First-principles data

compound	symmetry	system	method	remark	highest-frequency Γ mode without LO–TO splitting [cm^-1]	measured
K3Cu3P2	#166	-	PET-OMat-S+D3(BJ) (machine-learned potential)	without LO-TO splitting	377	-
AuBr3	P-1	at 1.5 GPa	HSE06+D3	without LO-TO splitting	264	-
Ni6TaSb	#65	keeping the Ni6BiSb lattice	PET-OMat-S (machine-learned potential)	without LO-TO splitting	223	-
YZrF6	#225	uniaxially strained by +1% along [110]	r2SCAN	without LO-TO splitting	531	-
L12 Fe3Ga	#221	ε_biax = -2% in the (001) plane	HSE03	without LO-TO splitting	279	-
MgZnSn2As4	#82	ε_biax = -1% in the (100) plane	PBEsol	without LO-TO splitting	305	-
Cd5Hg2S6Se	Imm2	-	Stillinger-Weber (force field)	without LO-TO splitting	380	-
Na2SrAsF	#123	-	PBEsol	without LO-TO splitting	299	-
Ta2CrIr	#123	-	r2SCAN	without LO-TO splitting	283	-
NiRe2O8 (nickel perrhenate)	#164	ε_biax = +1% in the (0001) plane	rVV10	without LO-TO splitting	974	-
LaRu2GeP	#107	(001) biaxial strain, ε_∥ = +2%, ε_⊥ = 0	PBEsol	without LO-TO splitting	340	-
Hf2MoPt	Fm-3m	-	r2SCAN	without LO-TO splitting	200	-
BaMg2Cu2	#139	-	PET-OMat-S (machine-learned potential)	without LO-TO splitting	229	-
CaAuZn2Sn	I4mm	-	HSE06	without LO-TO splitting	169	-
kotulskite (palladium monotelluride)	#194	(0001) biaxial strain, ε_∥ = +1%, ε_⊥ = 0	rev-vdW-DF2	without LO-TO splitting	162	-
Ga7As6Bi	#119	-	r2SCAN	without LO-TO splitting	275	-
Mg5Si	#189	-	PET-MAD-S 1.6 (machine-learned potential)	without LO-TO splitting	275	-
TaIr2Cu	#139	ε_biax = +1.6% in the (001) plane	PBEsol	without LO-TO splitting	204	-
HfPb2GeO8	#44	-	PBEsol	without LO-TO splitting	727	-
Hf3Ni2Cu	#123	-	r2SCAN	without LO-TO splitting	160	-
tetragonal SiS2	I-42d	+1% uniaxial strain along [100]	r2SCAN	without LO-TO splitting	546	unstrained SiS2 (bulk chain structure of edge-sharing tetrahedra, Ibam): highest zone-centre phonon 630 cm⁻¹ (Raman)
HfPd5Zn	P4/mmm	-	PBEsol	without LO-TO splitting	248	-
Zn4SeSPo2	#82	uniaxially strained by +3% along [110]	HSE06	without LO-TO splitting	271	-
MoB3	R-3m	-	CHGNet 0.3.0 (machine-learned potential)	without LO-TO splitting	759	-
CuInSi2O6	#155	-	r2SCAN	without LO-TO splitting	839	-
La4CuIn3	#25	uniaxially strained by +1% along [010]	PET-OMat-S (machine-learned potential)	without LO-TO splitting	151	-
TeAsCl	#186	-	HSE06+D3	without LO-TO splitting	269	-
Mg4SiGe	#166	-	r2SCAN	without LO-TO splitting	294	-
SrS3	Aea2	-	HSE06	without LO-TO splitting	513	-
CaZnAgIn	#216	-	HSE06	without LO-TO splitting	202	-
Mg5TiSn2	#21	keeping the Mg5TiAl2 lattice	r2SCAN	without LO-TO splitting	301	-
MgIn2Se4 (magnesium indium selenide)	#121	(110) biaxial strain, ε_∥ = +1.6%, ε_⊥ = 0	r2SCAN	without LO-TO splitting	272	-